Calculated properties

Pt2Ti2GeSi (P-4m2), Ta-on-Ti substitution (TaTi) (site 1 of 2), 25% Ta-doped, under -0.75% (001) epitaxial strain by PBEsol (remark: doubtful) -> total spin moment ms of the cell 0.253 Bohr magnetons, largest on-site spin moment 0.072 Bohr magnetons
ZnHgSSe (R3m), neutral vacancy on the S sublattice (VS), 28-atom supercell, referenced to the pure elements by PET-OMat-S (machine-learned potential) -> formation enthalpy 1.36 eV
(11-20)-oriented TiMnAsSb surface (P3m1), 7.5 Å slab by PBEsol -> near-Fermi-level density of states (DOS, window half-width ≈ 0.2 eV) 0.713 states/eV per atom, spin polarisation near the Fermi level 4.20 %, largest on-site spin moment 3.739 Bohr magnetons
orthorhombic ZnSb (Pbca), (010) surface, 7.8 Å film by HSE06@PBE -> valence band maximum below the vacuum level 4.86 eV
gallium(III) phosphide (GaP), (110) surface plane, 11.7 Å slab by LDA -> theoretical minimum direct band gap 1.647 eV; vs observed: bulk GaP (F-43m): smallest direct gap 2.74 eV (gap at the Γ point)
Pb2SSe (R-3m) by PBEsol -> theoretical gap between the highest occupied and lowest unoccupied levels 0.178 eV, theoretical largest energy gap near the Fermi level 0.219 eV; vs observed: PbS0.5Se0.5 (alloy, Fm-3m): band gap 0.33 eV (300 K)
AsSbSTe2 (R3m) by PBE+D3 -> theoretical E_gap 0.31 eV
NbTaLiNaO6 (R3) by SevenNet-0 (machine-learned potential) -> elastic stiffness coefficient c44 41.11 GPa, highest Gamma-point phonon wavenumber of the calculated cell 888.5 cm^-1, enthalpy of mixing ΔH_mix from the R3 end members Li2TaNbO6 and Na2TaNbO6 14.17 meV atom⁻¹, polycrystalline Poisson's ratio ν (Hill average) 0.272, polycrystalline longitudinal elastic wave velocity vl 5.313 km s⁻¹, transverse sound velocity vt of the polycrystalline aggregate 2.976 km s⁻¹
cubic boron arsenide (F-43m), neutral B antisite on the As site (BAs), As-rich limit, 54-atom supercell by PET-OMat-S+D3(BJ) (machine-learned potential) -> formation enthalpy 2.02 eV
tantalum(V) oxide (Ta2O5) (Cmmm), (010) surface plane, 19.7 Å slab by r2SCAN -> valence band maximum below the vacuum level 5.87 eV
AlGaN2 (Cm) by PBE0@PBE -> theoretical largest energy gap near the Fermi level 4.715 eV, theoretical gap between the highest occupied and lowest unoccupied levels 4.715 eV
θ-tantalum mononitride, neutral N self-interstitial (N_i), 36-atom simulation cell by PBE -> near-Fermi-level density of states (DOS, window half-width ≈ 0.4 eV) 0.105 states/eV per atom
indium monosulfide (InS) (P-6m2) by HSE06+D3(BJ) -> theoretical E_gap 1.63 eV; vs observed: InS (orthorhombic, Pnnm): band gap 2.07 eV (4.2 K)
(10-10)-oriented 2H-aluminium phosphide surface, 10.0 Å slab by HSE06@PBE -> E_vac − E_CBM 3.52 eV
Ga9InAl2N12 (Cm), neutral vacancy on the N sublattice (VN) (site 1 of 8), 24-atom simulation cell by PBEsol -> mean outward relaxation of the nearest neighbours around the defect -0.064 Å, maximum host-atom displacement 0.324 Å
SnHfPb2O6 (Pmm2) by HSE06@PBE -> theoretical E_gap 3.46 eV